Calculated properties

* NaCl-type indium phosphide: GFN1-xTB (tight binding) aggregate compressional wave velocity VP 5.273 km/s, polycrystalline transverse sound velocity 2.899 km/s, Debye temperature from elastic constants 354.0 K; vs measured: InP (F-43m): longitudinal speed of sound 4.99 km/s; InP (zincblende, F-43m): transverse speed of sound 3.1 km/s (300 K), Debye temperature 420 K (273 K, calorimetric)
* rock-salt PbSe (space group Fm-3m): PBEsol aggregate compressional wave velocity VP 3.361 km/s, polycrystalline transverse sound velocity 1.906 km/s, Debye temperature from elastic constants 207.0 K; vs measured: longitudinal speed of sound 3220 m/s (NaCl type), transverse speed of sound 1760 m/s (NaCl type), Debye temperature 138 K (cubic, single crystal)
* rock-salt InSe (space group Fm-3m): MACE-MPA-0 (machine-learned potential) aggregate compressional wave velocity VP 3.038 km/s, polycrystalline transverse sound velocity 1.633 km/s, Debye temperature from elastic constants 182.1 K; vs measured: InSe (hexagonal): Debye temperature 190 K
* HfPtNi4 (space group F-43m): SevenNet-0 (machine-learned potential) aggregate compressional wave velocity VP 4.771 km/s, polycrystalline transverse sound velocity 2.253 km/s, Debye temperature from elastic constants 322.4 K
* TaNi2Al intermetallic (space group Fm-3m): PET-OMat-S (machine-learned potential) aggregate compressional wave velocity VP 5.124 km/s, polycrystalline transverse sound velocity 2.295 km/s, Debye temperature from elastic constants 325.1 K; vs measured: Debye temperature 299 K (calorimetric, low-temperature specific heat)
* sphalerite-type cadmium selenide: vdW-DF3-opt2 aggregate compressional wave velocity VP 3.504 km/s, polycrystalline transverse sound velocity 1.599 km/s, Debye temperature from elastic constants 174.6 K; vs measured: CdSe (P63mc): longitudinal speed of sound 3.86 km/s (300 K), Debye temperature 181 K; CdSe (hexagonal, class 6mm, P63mc): transverse speed of sound 1540 m/s (piezoelectrically stiffened shear mode v4D)
* CaCoAuSiGe (space group P-4m2), 2 + 2 superlattice: PBEsol aggregate compressional wave velocity VP 4.683 km/s, polycrystalline transverse sound velocity 2.533 km/s, Debye temperature from elastic constants 326.4 K
* NpAl2 intermetallic (space group P6/mmm): PBEsol aggregate compressional wave velocity VP 4.309 km/s, polycrystalline transverse sound velocity 2.568 km/s, Debye temperature from elastic constants 322.1 K